Simulation summary

We ran HSE03 on Al1 Bi2 Fe1 O6 (space group No. 12) (remark: doubtful: the k-mesh, or the interpolation on it, may be too coarse) and found that its highest spin moment of any atom is 1.877 Bohr magnetons.
When ordered Sc₀.₈Al₀.₂N (space group No. 166) (biaxially strained by +1.2% in the (0001) plane) is calculated with PET-OMAD-S (machine-learned potential), the average volume per atom is 10.8 Å³/atom.
When ordered Zr₀.₅Hf₀.₅O₂ (space group No. 119) (using the ZrTiO₄ cell parameters) is calculated with PBEsol (remark: without LO-TO splitting), the top zone-centre optical mode is 744 1/cm.
When K2Co4Zn2O7 (space group P42/mnm) is calculated with PBE+U, the highest spin moment of any atom is 2.630 Bohr magnetons.
We ran HSE06@PBE on Br1 F1 Rb2 (space group No. 127) (pressurized to 4 GPa) and found that its calculated band gap is 5.42 eV.
We ran LAK on zinc-blende boron phosphide (space group No. 216) and found that its average volume per atom is 11.8 Å³/atom. Experiment gives it a volume of 11.68 Å³/atom (diffraction).
When ZrTi3Si4 (space group Cmc21) (+3% biaxial strain in the (100) plane) is calculated with RPBE, the near-Fermi-level density of states (DOS, window half-width ≈ 0.4 eV) is 0.445 states/eV per atom.
We ran HSE06@PBE on ordered HfGe₀.₅Si₀.₅O₄ (space group No. 82) and found that its calculated band gap is 6.37 eV.
When Ca1 Ge1 H2 O4 (space group No. 122) (pressurized to 9 GPa) is calculated with r2SCAN, the lattice constant a is 6.939 Å, the cell length c is 6.293 Å, the crystal density is 3.917 g cm⁻³, the average nearest-neighbor distance is 1.408 Å and the ΔV/V0 is -7.327 %.
When Al1 Ga5 N6 (space group No. 8) is calculated with mBJ, the calculated band gap is 3.41 eV.
We ran PBE on L12 ScIn₃ and found that its lowest Γ-point phonon frequency excluding acoustic modes (imaginary reported as negative) is 85.64 1/cm.
When SnGe5N8 (space group R-3m) is calculated with PET-OMat-S+D3(BJ) (machine-learned potential) (remark: without LO-TO splitting), the top zone-centre optical mode is 790 1/cm.
We ran PET-MAD-S 1.6 (machine-learned potential) on Br3 Hg1 Sr1 (space group No. 161) and found that its bulk modulus B0 is 26 GPa.
We ran r2SCAN on Pd1 Sn4 (space group No. 68) and found that its formation enthalpy is -0.17 eV per atom. In experiments on it, the formation enthalpy is -0.2798 eV/atom.
When Ni1 Sc1 Zn1 (space group No. 63) is calculated with AM05, the near-Fermi-level density of states (DOS, window half-width ≈ 0.2 eV) is 0.606 states/eV per atom.
We ran PBE on K2PtCl6 (space group Fm-3m) (on the lattice of K2PtBr6) and found that its harmonic average of the effective mass of holes over crystal directions is 3.193 m_0.
We ran r2SCAN on dhcp Al (space group P63/mmc) and found that its near-Fermi-level density of states (DOS, window half-width ≈ 0.2 eV) is 0.365 states/eV per atom and its Fermi-surface average of vF is 13.54 10⁵ m/s.
We ran LDA on Cu2 Ga1 O4 Sc1 (space group No. 164) (remark: without LO-TO splitting) and found that its top zone-centre optical mode is 766 1/cm.
We ran LDA on ZnSiO3 (space group C2/m) (+3% uniaxial strain along [010], other dimensions held) and found that its elastic strain energy is 9.430 meV per atom and its axial stress under uniaxial loading (tensile positive) is 10.62 GPa.
When an isolated sheet of ordered W₀.₅Mo₀.₅SSe (biaxial strain ε∥ = +1.6%) is calculated with PET-OMAD-S (machine-learned potential), the elastic strain energy is 7.559 meV per atom and the average in-plane stress σ2D (+ tensile, − compressive) is 2.470 N/m.
We ran PBE on Li2 O2 Pb1 (space group No. 15) (remark: doubtful) and found that its harmonic average of the effective mass of holes over crystal directions is 1.532 m_0.
We ran PBE0@PBE on ordered LiIn₀.₅Al₀.₅Te₂ (space group No. 82) and found that its calculated minimum direct energy gap is 3.316 eV.
We ran PBE on KSrVO4 (space group Pnma) (-1.5% biaxial strain in the (100) plane) and found that its lattice constant a is 7.602 Å, its b is 5.840 Å, its cell length c is 9.928 Å, its crystal density is 3.642 g cm⁻³, its average nearest-neighbor distance is 1.968 Å and its smallest first-neighbour distance of strontium is 2.556 Å. As measured, KSrVO4 (Pnma) has a = 7.4, b = 5.812, c = 9.961 Å (diffraction, on the paper's own axes).
When TaAs (tantalum arsenide) (space group No. 194) is calculated with r²SCAN+rVV10 (remark: doubtful: it includes the strain energy of another functional's geometry), the formation enthalpy is -0.53 eV per atom.
We ran LDA on MnB₂ (manganese diboride) (space group No. 191) (biaxially strained by +0.8% in the (0001) plane) and found that its near-Fermi-level density of states (DOS, window half-width ≈ 0.4 eV) is 0.337 states/eV per atom and its highest spin moment of any atom is 1.991 Bohr magnetons. In experiments on unstrained MnB2 (P6/mmm), the ordered moment is 2.6 μB (powder, for Mn, neutron diffraction).
We ran GFN1-xTB (tight binding) on ordered Sn₀.₁Ge₀.₉ (space group No. 44) and found that its shear sound speed (polycrystalline) is 2.477 km s⁻¹ and its Debye temperature derived from elastic moduli is 281.9 K.
When ordered Ge₀.₅Si₀.₅O₂ (space group No. 109) is calculated with SevenNet-0 (machine-learned potential), the average volume per atom is 8.9 Å³/atom.
When rock-salt gallium arsenide (space group No. 225) is calculated with MACE-MPA-0 (machine-learned potential), the bulk modulus B0 is 74 GPa. In the lab, GaAs (cubic, F-43m) shows a bulk modulus of 75 GPa.
We ran r2SCAN on Zn2As2O7 (space group C2/m) and found that its harmonic average of the effective mass of holes over crystal directions is 1.858 m_0.
When Na1 O10 Sr2 Ta3 (space group No. 123) (using the NaCa₂Ta₃O₁₀ cell parameters) is calculated with PBE, the calculated minimum direct energy gap is 2.405 eV.
When Al1 Ga4 In2 P7 (space group No. 44) is calculated with PBE+D3(BJ), the calculated minimum direct energy gap is 1.368 eV.
When Cr1 Ir1 O6 Sr2 (space group No. 123) is calculated with PBE+U, the total magnetic moment per atom is 0.00 μB per atom.